When AuInTe4 (C2/m) (-1.5% biaxial strain in the (001) plane) is calculated with r2SCAN meta-GGA, the lowest ω_opt(Γ) (< 0 if imaginary) is 32.01 cm⁻¹.
We ran r2SCAN+D3(BJ) on Ba2SnOS3 (Immm, orthorhombic) (remark: without LO-TO splitting) and found that its highest phonon wavenumber at q = 0 (without LO–TO splitting) is 505 cm⁻¹.
When B4CO4 (I-4) (at 5 GPa) is calculated with r2SCAN meta-GGA (remark: without LO-TO splitting), the highest phonon wavenumber at q = 0 (without LO–TO splitting) is 1194 cm⁻¹.
When La2B3C (Imm2, orthorhombic) is calculated with r2SCAN meta-GGA, the mass density is 6.920 g/cm^3, the mean NN distance is 2.139 Å, the a-axis length is 3.164 Å, the b is 8.942 Å, the c is 5.465 Å and the ⟨dNN⟩ (La site, 12-fold coordination) is 2.886 Å.
We ran r2SCAN meta-GGA on Ta3Mn3Ir3Al2Tl (Imm2, orthorhombic) (under biaxial strain of -2.25% in the (001) plane) and found that its total energy per atom referenced to zero strain is 18.55 meV atom⁻¹ and its average in-plane stress (tensile positive) is -9.082 GPa.
When Sc3ZnAl2 (P4/mmm, tetragonal) is calculated with DFT (PBEsol), the bulk modulus is 83 GPa.
We ran r2SCAN meta-GGA on Ta2NbAsP2 (Amm2, orthorhombic) (-2% [001] uniaxial strain) and found that its a-axis length is 3.374 Å, its b is 10.13 Å, its c is 5.697 Å, its mass density is 10.09 g/cm^3, its mean NN distance is 2.543 Å and its distance from phosphorus to the closest atom in its first coordination shell is 2.527 Å.
When WPt2Cu (P4/mmm, tetragonal) ((100) in-plane biaxial strain of +1.5%, no out-of-plane cell relaxation) is calculated with r2SCAN meta-GGA, the lowest ω_opt(Γ) (< 0 if imaginary) is 91.98 cm⁻¹.
When barium yttrium oxide (Fd-3m, cubic) is calculated with r2SCAN meta-GGA, the calculated smallest valence-to-conduction band gap at the same k-point is 4.281 eV.
When BaPdZn2 (R-3m, rhombohedral) is calculated with optB88-vdW, the atomic volume is 24.2 Å3/atom.
When ZrMo2SiC4 (P3m1, trigonal) (under biaxial strain of +0.5% in the (10-10) plane) is calculated with PET-OMat-S (machine-learned potential), the lowest ω_opt(Γ) (< 0 if imaginary) is 87.88 cm⁻¹.
When Y3NiGa3Si2 (P-62m, hexagonal) is calculated with DFT (PBEsol), the electronic DOS in a window of about ±0.2 eV centered on the Fermi energy is 0.457 states/eV per atom, the Voigt–Reuss–Hill shear modulus is 57.28 GPa, the Hill-averaged Young's modulus is 143.2 GPa, the elastic stiffness coefficient c11 is 143.5 GPa, the elastic stiffness coefficient c12 is 71.18 GPa and the elastic stiffness coefficient c13 is 61.94 GPa.
When TaSn2 (I4/mcm) is calculated with vdW-DF3-opt2, the atomic volume is 22.2 Å3/atom. Measurements on TaSn2 (Fddd) find a volume of 22.04 Å³/atom (diffraction).
When zinc hexafluorozirconate (R-3, rhombohedral) (+1.6% [0001] uniaxial strain) is calculated with DFT (PBEsol), the εs is 7.2.
We ran DFT (PBEsol) on LaRh2PtB (P4/mmm, tetragonal) and found that its elastic stiffness coefficient c33 is 337.2 GPa, its elastic stiffness coefficient c44 is 34.43 GPa, its Drude plasma energy ħω_p averaged over directions is 2.516 eV, its ab-plane unscreened plasma frequency is 2.691 eV, its intraband plasma energy for polarisation parallel to the c axis is 2.124 eV and its ⟨ρλ⟩ (orientational average) is 51.34 10⁻¹⁶ Ω m².
We ran TM on Ga2Al3N3As2 (Imm2, orthorhombic) and found that its electronic DOS in a window of about ±0.2 eV centered on the Fermi energy is 0.088 states/eV per atom.
When famatinite-type Cu3SbSe4 is calculated with HSE06 hybrid DFT, the formation enthalpy is -0.28 eV atom⁻¹. Experimentally, it has a formation enthalpy of -178.6 kJ/mol (powder, 298 K, EMF).
When SrCaAuAs (F-43m, cubic) is calculated with HSE06 hybrid DFT, the elastic stiffness coefficient c44 is 18.00 GPa, the polycrystalline Poisson's ratio ν (Hill average) is 0.266, the longitudinal sound velocity vl (polycrystalline) is 3.617 km s⁻¹, the isotropic aggregate VS is 2.042 km s⁻¹ and the elastic Debye temperature θD is 228.4 K.
When InNbCu4 (F-43m, cubic) is calculated with r2SCAN meta-GGA, the a-axis length is 6.964 Å, the mass density is 9.086 g/cm^3 and the mean NN distance is 2.599 Å.
When Zr2AgAl (P4/mmm) (+1.5% uniaxial strain along [110], other dimensions held) is calculated with r2SCAN meta-GGA, the mean Fermi speed is 3.543 10⁵ m/s, the total energy per atom referenced to zero strain is 2.041 meV atom⁻¹ and the longitudinal stress in uniaxial tension (+) or compression (−) is 2.284 GPa.
When A15 Zr3Sn (Pm-3n) is calculated with r2SCAN meta-GGA, the formation enthalpy is -0.41 eV atom⁻¹.
We ran r2SCAN meta-GGA on Sc2Zn3Al (Cm, monoclinic) and found that its mass density is 4.958 g/cm^3, its mean NN distance is 2.638 Å, its a-axis length is 9.871 Å, its b is 4.319 Å, its c is 6.504 Å and its lattice angle β of the conventional cell is 130.9 °.
We ran DFT (PBEsol) on Na2PdC2 (P-3m1, trigonal) and found that its atomic volume is 17.9 Å3/atom.
We ran HSE06 hybrid DFT on AcBr2I (Cmcm, orthorhombic) (+3% [010] uniaxial strain) and found that its calculated band gap Eg is 3.78 eV.
When AgCd2GaSe4 (I-42m) is calculated with r2SCAN meta-GGA, the mass density is 5.555 g/cm^3, the mean NN distance is 2.509 Å, the a-axis length is 6.082 Å, the c is 11.61 Å and the ⟨dNN⟩ (Ga site, 4-fold coordination) is 2.420 Å. In the lab, AgCd2GaSe4 (orthorhombic wurtzite superstructure) shows a density of 5.763 g/cm³ (calculated from lattice parameters).
We ran r2SCAN+D3(BJ) on HfZr2Se3S3 (P1, triclinic) and found that its atomic volume is 24.2 Å3/atom.
When Au2Zn (C2/m, monoclinic) is calculated with PBEsol+D3(BJ), the calculated band gap Eg is 0.00 eV.
When CsAlSe2 (C2/c, monoclinic) is calculated with r2SCAN meta-GGA (remark: without LO-TO splitting), the highest phonon wavenumber at q = 0 (without LO–TO splitting) is 441 cm⁻¹.
When Ni5AuSn6 (R-3, rhombohedral) ((0001) in-plane biaxial strain of -2.25%, no out-of-plane cell relaxation) is calculated with PBEsol+DMFT, the largest paramagnetic-state d-shell local moment at long times is 0.063 Bohr magnetons, the highest instantaneous on-site magnetic moment of the d electrons is 0.964 Bohr magnetons and the quasiparticle mass renormalization is 1.185.
We ran DFT (PBEsol) on BaSrCo3O5 (Amm2, orthorhombic) and found that its mass density is 5.959 g/cm^3, its mean NN distance is 2.001 Å, its a-axis length is 3.803 Å, its b is 3.764 Å, its c is 18.75 Å and its ⟨dNN⟩ (Co site, 4-fold coordination) is 1.862 Å.
When LiCaCoH6 (F-43m) (+2% biaxial strain in the (110) plane) is calculated with DFT (PBEsol), the εs is 12.0.
When GaAl2P2As (Imm2, orthorhombic) is calculated with DFT (PBEsol), the Voigt–Reuss–Hill shear modulus is 45.26 GPa, the Hill-averaged Young's modulus is 114.5 GPa, the polycrystalline Poisson's ratio ν (Hill average) is 0.264, the Vickers hardness predicted by an empirical model is 6.835 GPa and the longitudinal sound velocity vl (polycrystalline) is 6.440 km s⁻¹.